Computed values

formula & symmetry & method & result & lab value \\
\hline
orthorhombic LaCrO3 & Pnma & GGA-PBE & formation energy per atom -2.77 eV/atom & formation enthalpy -1536 kJ/mol (298.15 K, from solid-state cell emf measured at 875-1175 K) \\
orthorhombic K$_2$NaTlP$_2$ & Ibam, no. 72 & HSE & calculated E$_{gap}$ 1.37 eV & - \\
triclinic (SOCl$_2$)$_2$(Cl$_2$) & P$\bar{1}$, no. 2 & r2SCAN+rVV10 & average volume per atom 25.1 Å³/atom & - \\
monoclinic MgP$_2$O$_6$ & C2/c, no. 15 & PBE0 & average volume per atom 11.9 Å³/atom & - \\
Y2NiRh & Fm-3m & r²SCAN & formation energy per atom -0.59 eV/atom & - \\
trigonal Ni$_2$MnI$_2$ & P$\bar{3}$m1, no. 164 & r2SCAN+rVV10 & formation energy per atom 0.01 eV/atom & - \\
monoclinic ordered Ga$_{0.25}$Al$_{0.75}$P & P2$_1$, no. 4 & r2SCANh & calculated E$_{gap}$ 2.58 eV & - \\
monoclinic K$_2$CuAuCl$_6$ & C2/m, no. 12 & r2SCAN+rVV10 & average volume per atom 24.9 Å³/atom & - \\